| Crystal | Symmetry | Method | Result | experimental value |
|---|---|---|---|---|
| CdI2-type SiS2 (0001) surface | - | rev-vdW-DF2 | specific surface energy 0.16 J/m^2 | - |
| ZnScAlO4 | Cmcm | HSE | calculated minimum direct band gap 4.70 eV | - |
| Ag4Ta7SbF48 | P1 | r2SCAN+D4 | D_calc 5.25 g/cm^3; formation energy with respect to competing phases -1 meV/atom | - |
| La2MgSnO6 | R-3 | r2SCAN+U ΔSCF, scaled to measurement | estimated position of the lowest-energy 4f–5d absorption of trivalent cerium 4.23 eV | - |
| Cd31Be8RhTe40 | P1 | r2SCAN+rVV10 | calculated bandgap 0.78 eV | - |
| Zr2Ga3 (131) surface | Fdd2 | r²SCAN | specific surface energy 1.81 J/m^2 | - |
| beta-Ga2Se3 | Cc | HSE | calculated minimum direct band gap 2.12 eV; calculated SOC-corrected band gap 2.06 eV | band gap = 1.98 eV (β, 300 K, electrical), band gap = 2.04 eV (β, 77 K, indirect, electroabsorption) |
| ordered Cd0.125Zn0.875InAlO4 | Fmm2 | r2SCANh | total magnetic moment per atom 0.00 μB per atom | - |
| CrVO3 | R3c | r2SCAN+U | bulk modulus B0 229 GPa | - |
| HfTi3Ru4 | R-3m | r²SCAN | bulk modulus B0 223 GPa | - |
| orthorhombic GeS | Pnma | r²SCAN | clamped-ion permittivity ε∞ computed with the r2SCAN functional 10.62 | electronic permittivity = 14.8 (along c) |
| Li3Pt3As2 | Cmcm | r²SCAN | G 36 GPa; tensile modulus 95 GPa | - |
| SrCa6O(PO4)4 | R-3m | TASK | calculated bandgap 6.59 eV | - |
| MoSi2-type Zr2Pd | I4/mmm | GGA-PBEsol | total magnetic moment per atom 0.00 μB per atom | - |
| Lu2TlC | P63/mmc | r²SCAN | volume per atom 21.0 Å3/atom | - |
| Mg2Zr2Ag | I4/mmm | r²SCAN | calculated bandgap 0.00 eV | - |